{"formula": "orthorhombic CsKVF7", "sg": "Cmme", "xc": "r2SCAN+U", "density [g/cm³]": 3.28, "energy above competing phases [meV/atom]": 45}
{"formula": "beta-CoGa", "case": "without spin polarization", "xc": "r²SCAN", "bulk modulus [GPa]": 204}
{"formula": "double perovskite La2MgGeO6", "xc": "r²SCAN", "density [g/cm³]": 6.66, "energy above competing phases [meV/atom]": -22, "cohesive energy [eV/atom]": 6.17}
{"formula": "monoclinic Tl2Hg3Te4", "sg": "C2/c", "xc": "r²SCAN", "density [g/cm³]": 8.17, "energy above competing phases [meV/atom]": 7, "cohesive energy [eV/atom]": 1.88}
{"formula": "monoclinic CoFe3Sc2O9", "sg": "Cm", "xc": "r2SCAN+U", "volume [Å³ per atom]": 11.0}
{"formula": "orthorhombic YBiSe3", "sg": "Pnma", "xc": "LDA", "calculated least direct gap [eV]": 1.18}
{"formula": "Cr3Fe3GeAs2", "sg": "P-62m", "xc": "PBE", "volume [Å³ per atom]": 13.0}
{"formula": "LiEuSb", "sg": "P63/mmc", "xc": "r2SCAN+rVV10", "volume [Å³ per atom]": 25.9}
{"formula": "orthorhombic LiScZrO4", "sg": "Pmc21", "case": "compare: mixture", "xc": "LDA against the same mixture", "energy in LDA above the mixture of its competing phases [meV per atom]": 62}
{"formula": "orthorhombic SrCaCu", "sg": "Pnma", "xc": "r²SCAN", "formation energy [eV per atom]": -0.06}
{"formula": "orthorhombic K2MgSi2N4", "sg": "C222", "xc": "HSE06", "volume [Å³ per atom]": 15.2}
{"formula": "monoclinic TlTaCl6", "sg": "C2/c", "xc": "rev-vdW-DF2", "density [g/cm³]": 4.72, "energy above competing phases [meV/atom]": -50}
{"formula": "chalcopyrite-type CuPN2", "xc": "HSE06", "calculated least direct gap [eV]": 3.66}
{"formula": "tetragonal TlIn2AlF6", "sg": "I4/mmm", "xc": "r²SCAN", "volume [Å³ per atom]": 17.5}
{"formula": "tetragonal Sc2Pt2In", "sg": "P4/mbm", "case": "compare: mixture", "xc": "BEEF-vdW", "formation energy in BEEF-vdW [eV per atom]": -1.019, "spread of the formation energy over BEEF-vdW's ensemble [eV per atom]": 0.126, "spread of the energy above the mixture of its competing phases [meV per atom]": 17, "share of the ensemble in which it lies below the mixture of its competing phases [%]": 86}
{"formula": "monoclinic HfTiS6", "sg": "Pm", "xc": "HSE06+D3", "net magnetic moment [μB per atom]": 0.00}
{"formula": "rhombohedral Bi2Se2S", "sg": "R-3m", "xc": "HSE06", "calculated band gap [eV]": 0.81}
{"formula": "rhombohedral GaAlP2", "sg": "R3m", "xc": "r²SCAN", "volume [Å³ per atom]": 20.4}
{"formula": "CaCuP", "sg": "P63/mmc", "xc": "r2SCAN+rVV10", "shear modulus [GPa]": 59, "Young's modulus [GPa]": 144}
{"formula": "FeSb2", "sg": "Pnnm", "measured": "volume = 20.32 Å³/atom (diffraction)", "xc": "r²SCAN", "volume [Å³ per atom]": 21.1}
{"formula": "hexagonal Na3VCl6", "sg": "P63/mcm", "xc": "r2SCAN+rVV10", "remark": "the magnetic order is undecided", "largest atomic moment [μB]": 1.74, "magnetisation [T]": 0.00, "lead of parallel spins over the best other order [meV per magnetic atom]": 0.0}
{"formula": "monoclinic Li2NiTiO4", "sg": "P2/m", "xc": "r2SCAN+U", "calculated least direct gap [eV]": 2.16}
{"formula": "orthorhombic KNb2O4", "sg": "Pmm2", "xc": "HSE06", "calculated least direct gap [eV]": 0.36}
{"formula": "CaCu2AlSe4", "sg": "I-42m", "xc": "PBE", "density [g/cm³]": 4.42, "energy above competing phases [meV/atom]": 95, "cohesive energy [eV/atom]": 3.62, "states at Fermi level [per eV per atom]": 0.84}